DFT results

* Cu4SnS4 (space group Pnma, No. 62): r²SCAN volume 18.3 Å³/atom; vs measured: Cu4SnS4 (P21/c): volume 18.66 Å³/atom (170 K, diffraction)
* Sc3RhC4 (space group C2/m, No. 12), compare: mixture: RPBE against the same mixture relaxed again energy in RPBE above the mixture of its competing phases 12 meV per atom
* monoclinic BaMo2TeO9: r²SCAN net magnetic moment 0.00 μB/atom
* Li5TaO5 (space group C2/m): r²SCAN net magnetic moment 0.00 μB/atom